{"compound": "NaFeO2 (sodium ferrite)", "space_group": "I-42d", "system": "element: Fe", "method": "PBEsol+U+V", "mean U by linear response [eV]": 6.11, "mean V to the ligands by linear response [eV]": 1.39, "d share of the valence-band top by PBEsol+U+V [%]": 14}
{"compound": "BaFe2P2", "space_group": "I4/mmm", "method": "r²SCAN", "volume [Å³/atom]": 19.3, "observed": "volume 18.35 Å³/atom (diffraction)"}
{"compound": "YMnAsO", "space_group": "P4/nmm", "method": "r²SCAN+rVV10", "strain at the best simple match to Fe(001) that keeps its symmetry [%]": 3.2}
{"compound": "LiCa4Sb3O", "space_group": "I4/mcm", "method": "r²SCAN+rVV10", "strain at the best match to Si(001) that keeps its symmetry [%]": 0.6, "smallest cell that fits Si(001) within 2% [Å²]": 59, "strain at the best simple match to Si(001) [%]": 0.6}
{"compound": "Ti3V2Fe4Sn3", "space_group": "P-3m1", "method": "r²SCAN", "remark": "the magnetic order is undecided", "net moment [μB/atom]": 0.00}
{"compound": "FeAlO3", "space_group": "R3c", "method": "r²SCAN+U", "volume [Å³/atom]": 9.3, "observed": "FeAlO3 (Pna21): volume 9.85 Å³/atom (298 K, diffraction)"}
{"compound": "ThMn2Si2", "space_group": "I4/mmm", "method": "r²SCAN", "strain at the best match to Fe(001) that keeps its symmetry [%]": 0.3, "smallest cell that fits Fe(001) within 2% [Å²]": 16, "strain at the best simple match to Fe(001) that keeps its symmetry [%]": 0.3, "strain at the best simple match to Fe(001) [%]": 0.3}
{"compound": "wurtzite MnO", "space_group": "P63mc", "method": "PBE+U", "largest atomic moment [μB]": 4.06, "magnetisation [T]": 0.00, "lead of parallel spins over the best other order [meV per magnetic atom]": -114, "observed": "MnO (Fm-3m): ordered moment 4.58 μB (for Mn)"}